DFT results

| compound | symmetry | system | observed | theory | remark | result |
|---|---|---|---|---|---|---|
| tetragonal ordered InP0.5As0.5 | P-4m2 | - | - | GFN1-xTB (tight binding) | - | shear modulus (Hill average) 17.23 GPa; Young's modulus (Hill average) 47.21 GPa; energy relative to the P3m1 structure -10.14 meV/atom; Poisson's ratio (Hill average) 0.370; Vickers hardness (empirical estimate) 2.602 GPa; longitudinal speed of sound in a polycrystal 4.040 km/s |
| monoclinic Al3B5N4P4 | Cm | - | - | PET-MAD-S 1.6 (machine-learned potential) | - | formation energy -0.4 eV per atom |
| Sc3FeC4 | Immm | - | volume = 11.16 Å³/atom (293 K, diffraction) | DFT-PBEsol | - | volume 11 Å³ per atom |
| rhombohedral GeSb2S2Te2 | R3m | +2% biaxial strain in the (0001) plane | - | DFT (LDA) | without LO-TO splitting | highest zone-center phonon frequency 229 cm⁻¹ |
| monoclinic PtVTe4 | P2/m | at 8 GPa | - | rev-vdW-DF2 | - | net magnetic moment 0.3 μB per atom |
| orthorhombic Ga2Co3Mn3N2 | Pmmm | -3% biaxial strain in the (100) plane | - | DFT-PBEsol | - | longest distance from Co to its first shell of neighbours 1.803 Å; strain normal to the (100) plane 1.836 % |
| ErNi2B2C | I4/mmm | - | - | DFT-PBEsol | - | volume 10 Å³ per atom |
| AuPdSn2 | P-31m | - | - | DFT (LDA) | doubtful | density of states within about 0.4 eV of the Fermi level 0.368 states/eV per atom |
| monoclinic Ga2InYO6 | Cm | -1.2% uniaxial strain along [100] | - | DFT-PBE | - | mean electron effective mass 0.27 electron masses |
| monoclinic GaAuTe2 | C2/m | - | - | PET-MAD-S 1.6 (machine-learned potential) | doubtful: it relaxed to a cell whose proportions differ from the given one's by over 8% | shear modulus (Hill average) 15.54 GPa; Young's modulus (Hill average) 41.36 GPa; Poisson's ratio (Hill average) 0.331; longitudinal speed of sound in a polycrystal 2.712 km/s; transverse speed of sound in a polycrystal 1.363 km/s; elastic Debye temperature 153.8 K |
| tetragonal PbSnSeTe | P4/mmm | - | - | DFT-PBE | - | volume 32 Å³ per atom |
| ScGa2AlN4 | Cm | - | - | DFT (LDA) | doubtful | mean electron effective mass 0.43 electron masses |
| tetragonal SnCdTl2Te4 | I-42m | -1.5% uniaxial strain along [110] | unstrained SnCdTl2Te4 (I-42m): a = 8.425 Å | DFT-PBE | - | lattice constant a 8.645 Å; lattice constant c 7.330 Å; density 6.974 g/cm³; mean distance to the nearest neighbour 3.027 Å; shortest distance from Tl to its first shell of neighbours 3.621 Å; longest distance from Tl to its first shell of neighbours 3.733 Å |
| 15R-SiC | R3m | - | SiC (3C, F-43m): smallest direct gap = 6.0 eV (298 K) | DFT-PBEsol | - | calculated smallest direct gap 3.148 eV |
| InGaN2 | Pmc21 | -1.5% uniaxial strain along [010] | - | PET-MAD-S 1.6 (machine-learned potential) | without LO-TO splitting | highest zone-center phonon frequency 664 cm⁻¹ |
| cadmium fluoride | - | sheet, +1.6% uniaxial strain along a shortest lattice vector | - | PET-OMat-S (machine-learned potential) | without LO-TO splitting | highest zone-center phonon frequency 292 cm⁻¹ |
| antiperovskite SnSr3O | - | -3% uniaxial strain along [110], other dimensions held | - | DFT-PBE | without LO-TO splitting | highest zone-center phonon frequency 261 cm⁻¹ |
| orthorhombic carbon | Fmmm | +2% uniaxial strain along [100] | unstrained C (diamond, Fd-3m): band gap = 5.4 eV (0 K) | GFN1-xTB (tight binding) | - | calculated band gap 0.0 eV |
| hcp Mg | P63/mmc | - | volume = 23.24 Å³/atom (diffraction) | DFT-r2SCAN | - | volume 22 Å³ per atom |
| rhombohedral barium titanate | - | +1.6% biaxial strain in the (0001) plane | - | DFT-PBE | - | energy relative to the unstrained cell 5.350 meV/atom; mean in-plane stress, positive in tension 4.003 GPa |
| tetragonal potassium tetrafluoromanganate(II) | I4/mmm | -1.5% uniaxial strain along [110] | unstrained K2MnF4 (K2NiF4 type, I4/mmm): ordered moment = 4.54 μB (single crystal, for Mn, 4.2 K, neutron scattering) | DFT-PBEsol | - | largest spin moment on one atom 4.375 μB; energy relative to the unstrained cell 0.638 meV/atom; uniaxial stress, positive in tension -0.655 GPa |
| IrRh | P4/mmm | -2.25% biaxial strain in the (001) plane | - | PET-OMAD-S (machine-learned potential) | - | lowest optical phonon at the zone centre (negative if imaginary) 181.2 cm⁻¹ |
| TiMoS3 | P21/m | -0.75% biaxial strain in the (001) plane | - | DFT-r2SCAN | - | volume 17 Å³ per atom |
| trigonal AlGaIn4N6 | P3m1 | +2% uniaxial strain along [11-20], other dimensions held | - | DFT (LDA) | - | mean distance to the nearest neighbour 2.025 Å; shortest distance from Al to its first shell of neighbours 1.866 Å; longest distance from Al to its first shell of neighbours 2.040 Å |
| trigonal Fe3LaBa2O9 | P-3m1 | -1% uniaxial strain along [11-20] | - | DFT (LDA) | - | volume 11 Å³ per atom |
| tetragonal TaScBa2O6 | P4/mmm | -3.6% biaxial strain in the (001) plane | - | DFT-PBE | - | volume 14 Å³ per atom |
| monoclinic AlCrB3 | Cm | - | - | SCAN | doubtful | density of states within about 0.2 eV of the Fermi level 0.140 states/eV per atom |
| monoclinic AlGa6InN8 | Pm | +0.5% biaxial strain in the (010) plane | - | PET-OMat-S (machine-learned potential) | - | volume 12 Å³ per atom |
| monoclinic NiAgF4 | P2_1/c | - | - | PBE+U | - | lattice constant a 5.757 Å; lattice constant b 4.922 Å; lattice constant c 5.822 Å; β of the conventional cell 107.0 ° |
| tetragonal Sn2LuKO6 | P4/mmm | - | - | MACE-MPA-0 (machine-learned potential) | - | formation energy -2.1 eV per atom |
| orthorhombic ZnCdSeTe | Pmm2 | -0.8% biaxial strain in the (100) plane | - | B3LYP | - | calculated smallest direct gap 1.708 eV |
| trigonal ordered MgSe0.75Te0.25 | P3m1 | - | - | HSE06@PBE | - | calculated band gap 2.5 eV |